Calculated properties

formula & symmetry & case & theory & remark & result & expt. \\
\hline
Cs2MgGeTe4 & I-42m & - & PET-OMAD-S (machine-learned potential) & - & bulk modulus 18 GPa & - \\
CdZn2SeTe2 & Imm2, No. 44 & - & MACE-MPA-0 (machine-learned potential) & - & average volume per atom 29.9 Å3/atom & - \\
Y3LiAl2 & P4/mmm & - & PET-MAD-S 1.6 (machine-learned potential) & without LO-TO splitting & highest Γ-point phonon frequency 318 cm^-1 & - \\
LiTiPdGa & F-43m, No. 216 & - & DFT (PBEsol) & - & lowest zone-center optical phonon frequency (negative if imaginary) 186.6 cm^-1; mean high-frequency relative permittivity 23.05; directionally averaged long-wavelength refractive index 4.801; refractive index difference ne − no 0.000 & - \\
Sr4Sc4In3Ga & I4mm, No. 107 & -1% uniaxial strain along [110] & DFT (PBEsol) & without LO-TO splitting & highest Γ-point phonon frequency 223 cm^-1 & - \\
CH2N4 & P1, No. 1 & at 2 GPa & rVV10 & - & calculated VBM–CBM gap 4.73 eV & - \\
SnPtS3Se & Cm, No. 8 & - & HSE06+D3(BJ) & without LO-TO splitting & highest Γ-point phonon frequency 350 cm^-1 & - \\
Na2Pb2S3 & C2/m, No. 12 & - & HSE06 hybrid DFT & - & average volume per atom 28.9 Å3/atom & - \\
Sc2HfP2 & Immm, No. 71 & - & DFT (PBEsol) & - & E_f -1.11 eV/atom & - \\
CsRbLi2ZrSe4 & P2, No. 3 & - & optB86b-vdW & doubtful: it includes the strain energy of another functional's geometry & E_f -1.35 eV/atom & - \\
HfZr4WN6 & P3m1, No. 156 & - & DFT (PBEsol) & - & lowest zone-center optical phonon frequency (negative if imaginary) 57.10 cm^-1 & - \\
CuIn4Sb & C2/m, No. 12 & on the lattice of AgIn4Sb & DFT (PBEsol) & - & electronic density of states near the Fermi level (within about 0.2 eV) 0.450 states/eV per atom; intraband plasma frequency ωp (isotropic average) 7.515 eV; product of resistivity and electron mean free path, averaged over directions 9.568 10⁻¹⁶ Ω m² & - \\
ZrHf2S2Se4 & P3m1, No. 156 & on the lattice of ZrPt2S2Se4 & r2SCAN+D3(BJ) & without LO-TO splitting & highest Γ-point phonon frequency 338 cm^-1 & - \\
Ga2Se5 & I4/m, No. 87 & - & r2SCAN meta-GGA & - & conduction-band effective mass 0.25 m₀ & - \\
hexagonal tungsten carbide & P-6m2, No. 187 & +2.4% uniaxial strain along [0001] & HSE06 hybrid DFT & - & average volume per atom 10.5 Å3/atom & unstrained WC (P-6m2): volume = 10.38 Å³/atom (diffraction) \\
YCd2PO6 & R-3 & - & HSE06 hybrid DFT & - & calculated VBM–CBM gap 3.67 eV & - \\
Ba2Ir2RhAuB4 & C222, No. 21 & - & DFT-LDA & - & electronic density of states near the Fermi level (within about 0.2 eV) 0.344 states/eV per atom & - \\
Be2Mg2STe3 & Pmm2, No. 25 & - & HSE06 hybrid DFT & - & calculated VBM–CBM gap 2.36 eV & - \\
Ti2CuAg3 & P-6m2 & +1.5% biaxial strain in the (11-20) plane & DFT (PBEsol) & - & average volume per atom 15.8 Å3/atom & - \\
Pb4GeSn3 & Cm, No. 8 & - & r2SCAN meta-GGA & - & average volume per atom 36.9 Å3/atom & - \\
potassium cyanide & Pnma, No. 62 & - & DFT (PBEsol) & - & lowest zone-center optical phonon frequency (negative if imaginary) 20.28 cm^-1 & - \\
FeC2N2S2 & C2/m & +1.5% uniaxial strain along [100] & HSE06 hybrid DFT & not the ground state & calculated VBM–CBM gap 2.56 eV & unstrained FeC2N2S2 (C2/m): band gap = 3.2 eV (powder, diffuse reflectance) \\
Bi3SbSe2Te4 & R3m & +0.75% uniaxial strain along [1-100] & r2SCAN+D3(BJ) & - & lattice parameter a 4.306 Å; lattice constant c 60.63 Å; crystallographic density Dx 7.285 g/cm^3; ⟨dNN⟩ 3.000 Å; shortest Bi nearest-neighbour distance 2.886 Å; longest center-to-vertex distance in the Bi coordination polyhedron 3.269 Å & - \\
CsNaCrCl6 & P312 & on the lattice of CsNaMoCl6 & r2SCAN meta-GGA & - & largest on-site spin moment 2.275 μ_B & - \\
Al2NP & Pmc21, No. 26 & -1% biaxial strain in the (010) plane & PET-OMat-S (machine-learned potential) & - & average volume per atom 14.8 Å3/atom & - \\
LaAuGa6 & P4/mmm, No. 123 & - & HSE06 hybrid DFT & - & bulk modulus 81 GPa & - \\
SnO2 & P42/nmc & - & DSH & - & calculated VBM–CBM gap 3.46 eV & SnO2 (rutile, P42/mnm): band gap = 3.5 eV \\
Y3ZrSn2 & P-4m2, No. 115 & - & PET-OMAD-S (machine-learned potential) & - & average volume per atom 26.5 Å3/atom & - \\
KZn2AlS4 & I-42m & - & PET-MAD-S 1.6+D3(BJ) (machine-learned potential) & - & lowest zone-center optical phonon frequency (negative if imaginary) 80.92 cm^-1 & - \\
ZnSnTe2 & R-3m, No. 166 & - & r2SCAN+rVV10 & - & electronic density of states near the Fermi level (within about 0.2 eV) 0.174 states/eV per atom & - \\
Te5Se3O18 & R3 & - & rVV10 & - & calculated VBM–CBM gap 1.87 eV & - \\
CoAuCu & P3m1, No. 156 & +3% biaxial strain in the (11-20) plane & MACE-MPA-0 (machine-learned potential) & without LO-TO splitting & highest Γ-point phonon frequency 200 cm^-1 & - \\